Simulation summary

SnGeSi5C5 (space group Cm) (+1% biaxial strain in the (001) plane) was studied in GFN1-xTB (tight binding), where its density of electronic states g(E) within roughly 0.4 eV on either side of the Fermi level equals 0.186 states/eV per atom.
Within PET-OMat-S (machine-learned potential), corundum-type Ta₂Mg₄O₉ ((11-20) plane strained biaxially by -1.5%) is found to have an average volume per atom of 11 Å³/atom. Experimentally, unstrained Ta2Mg4O9 (P-3c1) has a volume of 10.82 Å³/atom (diffraction).
Gd₃SnC (gadolinium tin carbide) (space group Pm-3m, No. 221) (using the Gd₃AlC cell parameters) was studied in GGA-PBE (remark: doubtful), where its density of electronic states g(E) within roughly 0.2 eV on either side of the Fermi level equals 0.532 states/eV per atom and its DOS spin polarization near EF equals -10.79 %.
Within PBE+U, Cr₂OsO₆ (chromium osmium oxide) (space group P4₂/mnm, No. 136) is found to have a formation energy of -1.9 eV per atom.